When Zn2CuGaSe4 (space group Fmm2) is calculated with GGA-PBEsol, the volume per atom is 22.0 Å3/atom.
We ran rev-vdW-DF2 on Hf2ZrSe4Te2 (space group Cm) and found that its volume per atom is 26.8 Å3/atom.
When ZrVSb (space group I4/mmm) is calculated with DFT-LDA, the volume per atom is 18.5 Å3/atom.
When Sc4PSeS2 (space group P2/m) is calculated with GGA-PBEsol, the volume per atom is 18.0 Å3/atom.
When HfTi2Ta2N5 (space group R-3m) is calculated with HSE, the volume per atom is 10.2 Å3/atom.
When unstrained NbTe2 (C2/m) is measured, the volume is 26.20 Å³/atom (diffraction). We ran rVV10 on 1T-niobium ditelluride (space group P-3m1) (-0.8% uniaxial strain along [11-20]) and found that its volume per atom is 28.0 Å3/atom.
In the lab, unstrained Nb3Sn (Pm-3n) shows a volume of 18.49 Å³/atom (diffraction). We ran HSE12s on A15 niobium-tin (-1% biaxial strain in the (110) plane) and found that its volume per atom is 18.4 Å3/atom.
We ran r²SCAN on Pb2SeS3 (space group Pma2) and found that its volume per atom is 24.7 Å3/atom.
We ran r²SCAN on PAsTe3 (space group P21/m) and found that its volume per atom is 29.1 Å3/atom.
When VMnFeGa (space group P42/mmc) is calculated with r²SCAN (remark: doubtful: the cell isn't fully relaxed), the volume per atom is 12.3 Å3/atom.
When Nb2V2Si3 (space group C2/m) is calculated with GGA-PBEsol, the volume per atom is 14.3 Å3/atom.
We ran GGA-PBEsol on Co2Pt (space group Cmcm) and found that its volume per atom is 12.1 Å3/atom.
We ran HSE on Sr2TiOsO6 (space group Fm-3m) and found that its volume per atom is 11.9 Å3/atom.
Measurements on NiCN2 (P63/mmc) find a volume of 9.98 Å³/atom (293 K, diffraction). When NiCN2 (space group P63/mmc) is calculated with r²SCAN (remark: not the ground state; doubtful), the volume per atom is 9.2 Å3/atom.
When C2HgN2Se2 (space group Cmce) is calculated with vdW-DF-cx, the volume per atom is 21.1 Å3/atom.
We ran PET-MAD-S 1.6 (machine-learned potential) on Zr2PbP (space group P63/mmc) (-1% biaxial strain in the (10-10) plane) and found that its volume per atom is 21.9 Å3/atom.
We ran GGA-PBEsol on YIn4 (space group P2_1/m) and found that its volume per atom is 24.2 Å3/atom.
We ran GGA-PBEsol on SnZnGe2O6 (space group R3) (R3 order with 100% unlike pairs) and found that its volume per atom is 10.6 Å3/atom.
We ran GGA-PBEsol on HfAu4Cd (space group C2/m) and found that its volume per atom is 18.0 Å3/atom.
When Ba3Mg3In2Ga (space group P-62m) is calculated with r²SCAN, the volume per atom is 32.7 Å3/atom.
We ran SG4 on NdRh6Ge4 (space group P-6m2) (at 16 GPa) and found that its volume per atom is 14.3 Å3/atom.
When MgZn2HgS4 (space group I-4) is calculated with HSE, the volume per atom is 22.0 Å3/atom.
When C10H24P2O4 (space group C2/m) (+1% uniaxial strain along [001]) is calculated with rVV10, the volume per atom is 9.3 Å3/atom.
We ran GGA-PBEsol on Ti2V3Rh (space group R-3m) and found that its volume per atom is 14.5 Å3/atom.